| Compound | Symmetry | System | Method | Result | experiment |
|---|---|---|---|---|---|
| TlTcO4 | I41/a | - | r²SCAN | magnetic moment 0.00 μB per atom | - |
| tetragonal Th6IrAl2 | #87 | - | GGA-PBE | mass density 11.11 g cm⁻³; decomposition energy ΔE_d (compound minus competing phases) 35 meV atom⁻¹; cohesive energy 6.13 eV atom⁻¹; N(E_F) 1.14 per eV per atom | - |
| tetragonal germanium dichloride | #136 | - | rev-vdW-DF2 | E_form -0.91 eV atom⁻¹ | - |
| orthorhombic Li2MnS2 | #72 | - | r²SCAN | mass density 2.53 g cm⁻³; decomposition energy ΔE_d (compound minus competing phases) 63 meV atom⁻¹; cohesive energy 3.75 eV atom⁻¹ | - |
| orthorhombic LaV2Ru2Be | #63 | - | r2SCAN+rVV10 | mass density 7.92 g cm⁻³; decomposition energy ΔE_d (compound minus competing phases) 41 meV atom⁻¹; cohesive energy 5.57 eV atom⁻¹; N(E_F) 0.35 per eV per atom | - |
| rhombohedral Li2ZnS2 | #160 | no spin | r²SCAN | mean atomic volume 17.5 Å³/atom | - |
| hexagonal barium chloride | - | - | r2SCAN0 | mean atomic volume 29.3 Å³/atom | BaCl2 (Fm-3m): volume = 32.95 Å³/atom (diffraction) |
| orthorhombic Cs2V2HF5 | #38 | - | r2SCAN+U | mean atomic volume 16.6 Å³/atom | - |
| La3HgN | Pm-3m | - | r²SCAN | mean atomic volume 26.6 Å³/atom | - |
| In2ZrBr6 | P-31c | no spin | r2SCAN+rVV10 | E_form -1.19 eV atom⁻¹ | - |
| AgBiTe2 | R-3m | - | r²SCAN | mass density 7.99 g cm⁻³; decomposition energy ΔE_d (compound minus competing phases) 24 meV atom⁻¹; cohesive energy 2.60 eV atom⁻¹ | AgBiTe2 (phase not stated): density = 8.14 g/cm³ (X-ray density) |
| monoclinic BeH(BH4) | #4 | - | GGA-PBE | magnetic moment 0.00 μB per atom | - |
| monoclinic arsenic trioxide | #7 | - | r2SCAN+D4 | E_form -1.25 eV atom⁻¹ | As2O3 (phase not stated): formation enthalpy = -655.2 kJ/mol, or -1.3582 eV/atom (298 K) |
| Ti2VB4C | P63/mmc | - | r²SCAN | K_0 269 GPa | - |
| monoclinic Hf2Ni7 | #12 | - | GGA-PBE | K_0 188 GPa | - |
| Ta2Ni | Fddd | - | GGA-PBE | G-modulus 75.6 GPa; Young's modulus 203 GPa | - |
| Mn2Ir2Al | R-3m | - | r²SCAN | mass density 12.50 g cm⁻³; decomposition energy ΔE_d (compound minus competing phases) 48 meV atom⁻¹; cohesive energy 5.48 eV atom⁻¹; N(E_F) 0.50 per eV per atom | - |
| rhombohedral KLaSe2 | #166 | - | r2SCAN+rVV10 | mass density 4.38 g cm⁻³; decomposition energy ΔE_d (compound minus competing phases) -104 meV atom⁻¹; cohesive energy 4.74 eV atom⁻¹ | - |
| PbPd3O6 | Cmmm | - | r²SCAN | mean atomic volume 12.3 Å³/atom | - |
| hexagonal Mn2NiBi2 | #186 | transition: Curie | PBE linear response | linear-response Curie–Weiss temperature Θ_CW 775 K; width of the magnon spectrum calculated by linear response 136 meV | - |
| monoclinic Mn3W2Br12 | #12 | - | r2SCAN+U+rVV10 | largest local moment 4.58 μB; saturation magnetic polarisation J_s 0.49 T | - |
| tetragonal ScNiInAl4 | #123 | - | r²SCAN | G-modulus 61 GPa; Young's modulus 152 GPa | - |
| EuNi4Cu | P6/mmm | - | r2SCAN+U, with Eu²⁺ and U = 5 eV | bottom of the unoccupied 4f states (r2SCAN+U) 8.8 eV; top of the occupied 4f states (r2SCAN+U) -0.7 eV | - |
| BaFeH8 | P4/nmm | - | r²SCAN | calculated minimum direct band gap 2.30 eV | - |